First-principles data

## PbFCl-type lanthanum oxide chloride
DFT (r2SCAN) results
average volume per atom: 19.6 A^3/atom
lab value: volume = 19.46 Å³/atom (diffraction)

## monoclinic Si₂CGe (Cm, No. 8), +2% strain applied along the [100] axis
DFT-PBE results
average volume per atom: 15.0 A^3/atom

## HfSSe, sheet
DFT-PBEsol results
calculated energy band gap: 0.59 eV

## tetragonal NaInO (P4/mmm, No. 123), +1.5% biaxial strain parallel to (001), zero out-of-plane strain
DFT-PBE results
density of states N(E) averaged over approximately EF ± 0.2 eV: 0.220 states/eV per atom
Fermi velocity averaged over the Fermi surface: 5.168 10⁵ m/s
strain energy Es: 1.398 meV/atom
⟨σ∥⟩ (tension positive): 1.105 GPa

## rutile ferrous fluoride
DFT (r2SCAN) results
average volume per atom: 12.0 A^3/atom
lab value: volume = 12.16 Å³/atom (diffraction)

## Ga3ScO6 (R3)
GFN1-xTB (tight binding) results
remark: without LO-TO splitting
ω_max(Γ): 591 cm-1

## monoclinic GaSc₅N₆ (C2/m, No. 12)
DFT (r2SCAN) results
average volume per atom: 11.1 A^3/atom

## Ni2Cu3 (I4/mmm), +3% uniaxial strain along [110], other dimensions held
DFT (r2SCAN) results
calculated energy band gap: 0.00 eV

## CoNiCu (P3m1)
DFT-PBEsol results
net spin moment: 0.71 μB per atom

## orthorhombic ordered Ga₀.₂₅In₀.₇₅As (Pmm2, No. 25)
SevenNet-0 (machine-learned potential) results
K0: 45 GPa

## rhombohedral PbSb₂S₂Te₂ (R3̄m, No. 166)
rVV10 results
average volume per atom: 30.0 A^3/atom

## tetragonal Pd₃Co₃Mg₂C₂ (P4̄m2, No. 115)
DFT (r2SCAN) results
remark: doubtful: a missing or small moment may come from starting with too little spin, or none
formation energy from the elements: 0.03 eV per atom

## tetragonal ordered W₀.₅Mo₀.₅O₃ (P4cc, No. 103), +2% biaxial strain parallel to (110), zero out-of-plane strain
DFT-PBEsol results
strain energy Es: 7.856 meV/atom
⟨σ∥⟩ (tension positive): 4.363 GPa

## CuPt-ordered In₀.₅Al₀.₅P, -4.5% biaxial strain parallel to (0001), zero out-of-plane strain
DFT-PBE results
calculated minimum direct energy gap: 1.628 eV
lab value: In0.5Al0.5P (zincblende random alloy, F-43m): smallest direct gap = 2.6 eV (film, low-temperature optical absorption)

## tetragonal Pb₃TiO₆ (P4/mmm, No. 123)
RPBE results
directional harmonic mean hole mass ⟨1/mh*⟩⁻¹: 0.567 m_e

## MgZnGe2O6 (R3), +1.6% uniaxial strain along [0001]
SevenNet-0 (machine-learned potential) results
strain energy Es: 1.707 meV/atom
axial stress under uniaxial loading (tensile positive): 3.334 GPa

## Al₂Ti₅C₃ MAX phase
DFT-PBE results
unit cell dimension a: 3.074 Å
lattice parameter c: 48.61 Å
ρ: 4.123 g/cm3
average nearest-neighbor distance ⟨dNN⟩: 2.262 Å
shortest Al–neighbor distance in the first coordination shell: 2.893 Å
distance from Al to its farthest first-shell neighbor: 3.074 Å
lab value: a = 3.064, c = 48.23 Å (powder, X-ray diffraction)

## rhombohedral barium titanium oxide
DFT-PBEsol results
remark: doubtful
directional harmonic mean hole mass ⟨1/mh*⟩⁻¹: 1.194 m_e

## Cs2HgO2 (I4/mmm)
DFT-PBE results
average volume per atom: 30.2 A^3/atom
lab value: volume = 27.46 Å³/atom (diffraction)

## monoclinic ordered Si₁.₅Ge₁.₅N₄ (Pm, No. 6), biaxially strained by +2.4% in the (001) plane
DFT-PBE results
directional harmonic mean hole mass ⟨1/mh*⟩⁻¹: 1.216 m_e
⟨σ∥⟩ (tension positive): 8.703 GPa

## PbAs2Se2Te2 (R-3m)
rVV10 results
elastic tensor component C33: 47.23 GPa
elastic tensor component C44: 26.85 GPa
ν (Hill average): 0.252

## monoclinic SnIn (C2/m, No. 12)
DFT-PBEsol results
density of states N(E) averaged over approximately EF ± 0.2 eV: 0.472 states/eV per atom
Fermi velocity averaged over the Fermi surface: 13.16 10⁵ m/s

## SnO (stannous oxide), freestanding sheet, ε_biax = +1% in plane
vdW-DF-cx results
remark: without LO-TO splitting
ω_max(Γ): 587 cm-1

## monoclinic CdLi₃Na₃Br₈ (C2/m, No. 12), biaxially strained by +1.5% in the (100) plane
HSE06@PBE results
calculated energy band gap: 4.48 eV